First-principles data

Task: estimate the r2SCAN meta-GGA result for YGe2(111) surface in Cmcm.
Answer: work function 3.78 eV

Task: estimate the r2SCAN meta-GGA result for GdTi4C2O4 in Cmcm.
Answer: density 6.17 g/cm³, energy above competing phases 64 meV/atom, cohesive energy 6.92 eV/atom and states at Fermi level 0.34 per eV per atom

Task: estimate the r2SCAN+rVV10 result for AgHfF7 in P21.
Answer: shear modulus 23 GPa and Young's modulus 58 GPa

Task: estimate the a hydrogen-like model (on r2SCAN's band mass) result for a H_i center in LiGaZrSn2Ta2O13 in C222_1 (remark: a hydrogen-like estimate).
Answer: defect's donor level, below the conduction-band bottom 0.02 eV and defect's deepest level, from the nearer band edge 0.02 eV

Task: estimate the r2SCAN meta-GGA result for Mn3Ga7(001) surface in C2/m (remark: perhaps lowered by a distortion).
Answer: surface energy 0.77 J/m2

Task: estimate the r2SCAN meta-GGA result for TiCuGe in P-62m.
Answer: shear modulus 85 GPa and Young's modulus 213 GPa

Task: estimate the r2SCAN+rVV10 result for Zn4Be16Se19(111) surface in I-4.
Answer: surface energy 0.89 J/m2

Task: estimate the r2SCAN+rVV10 result for Bi3Mg2Br4 in P3 (NM calculation).
Answer: formation energy -1.10 eV/atom

Q: What does HSE06 hybrid DFT give for rutile-type PdF2?
A: The net magnetic moment is 0.00 μB/atom.

Q: What does GGA-PBEsol give for SrLa2BeN3 in P4/mmm?
A: The density is 5.90 g/cm³, the energy above competing phases is 98 meV/atom and the states at Fermi level is 0.30 per eV per atom.

Task: estimate the r2SCAN+rVV10 result for Mg7TeI12(11-20) surface in R-3.
Answer: adsorption energy of CO by the try's functional -0.65 eV and length of the adsorbed CO's bond 1.122 Å

Q: What does r2SCAN+D4 give for AlZrTe3Cl in P-3m1?
A: The formation energy is -1.07 eV/atom.

Q: What does DD-RSH-CAM with spin-orbit coupling give for Li4Sr4Sb3As in Pm?
A: The calculated band gap is 1.26 eV.

Q: What does r2SCAN meta-GGA give for hexagonal Mg2Ni (elements: metals)?
A: The energy of the cheapest swap of two unlike atoms is 1.48 eV.

Task: estimate the r2SCAN meta-GGA result for K3B6O10Br in R3m.
Answer: hole self-trapping energy 0.72 eV and depth of the self-trapped hole's level 1.51 eV

Q: What does r2SCAN meta-GGA give for RhPtSb2 in P-6m2?
A: The shear modulus is 45 GPa and the Young's modulus is 122 GPa.

Task: estimate the r2SCAN+rVV10 result for Mg30SnTe32(100) surface in P-43m.
Answer: surface energy 0.66 J/m2

Q: What does HSE06 hybrid DFT give for La12BiMg3Al5Se27 in P1?
A: The calculated band gap with spin-orbit coupling is 1.50 eV.

Task: estimate the HSE06 hybrid DFT result for BaWS4 in P2_1/c.
Answer: calculated least direct gap 2.62 eV

Q: What does r2SCAN meta-GGA give for Th2RhP in Cmcm?
A: The shear modulus is 32 GPa and the Young's modulus is 88 GPa.

Q: What does r2SCAN meta-GGA give for NbBe2C2 in P-3m1?
A: The formation energy is -0.36 eV/atom.

Task: estimate the r2SCAN+D4 result for Y4As2Se3 in P-3m1.
Answer: bulk modulus 38 GPa

Q: What does HSE06 (on a learned potential's structures, which DFT didn't relax again where its forces were small, with any size correction from that potential's own relaxations, and in HSE06's lattice) give for weberite-type La3TaO7 (remark: here with no correction for the supercell's size)?
A: The migration barrier for O by vacancies along the easiest path, by HSE06 is 0.85 eV.

Task: estimate the r2SCAN meta-GGA result for CoNiSi2 in P2_1/m.
Answer: volume 11.7 Å³/atom

Q: What does r2SCAN+U give for MnFeVSb2(PO4)6 in R3?
A: The bulk modulus is 74 GPa.

Task: estimate the a search for hops corrected in HSE06 (with a learned potential, which alone relaxed some or all structures) result for pyrochlore Ca2Sb2O7 (ion: Cu, by: interstitial, directions: 1).
Answer: migration barrier for interstitial Cu along the easiest path, by HSE06 2.39 eV

Task: estimate the r2SCAN meta-GGA result for interstitial O in Ba6Sr4V6O25 in P1.
Answer: binding energy of one added O atom 1.06 eV and volume that one added O atom takes up -7.9 Å³

Task: estimate the r2SCAN meta-GGA result for La6Ti4TcSb6SiO36 in P3.
Answer: formation energy -2.72 eV/atom

Q: What does r2SCAN meta-GGA give for CaCrO4 in I41/amd?
A: The volume is 13.6 Å³/atom.
Experiment gives CaCrO4 (I41/amd) a volume of 13.89 Å³/atom (diffraction).

Q: What does r2SCAN meta-GGA give for Sc15VRu8OsPt7 in R3m?
A: The density is 9.68 g/cm³, the energy above competing phases is 49 meV/atom, the cohesive energy is 6.03 eV/atom and the states at Fermi level is 0.25 per eV per atom.

Task: estimate the r2SCAN meta-GGA result for TlHf2S4 in P2_1/m.
Answer: density 6.41 g/cm³, energy above competing phases 0 meV/atom, cohesive energy 5.36 eV/atom and states at Fermi level 0.34 per eV per atom

Q: What does r2SCAN+rVV10, with faces that a learned potential relaxed and DFT didn't give for Cu3In5As2Se6 in I-43m?
A: The formation energy of a 5 nm particle, from slabs that a learned potential relaxed and DFT didn't is -0.365 eV per atom.